Measurements on VTe2 (C2/m) find a volume of 24.47 Å³/atom (diffraction).
Q: What does DFT (LDA) give for 1T-vanadium ditelluride (without spin polarization)?
A: The volume per atom is 22.6 Å³ per atom.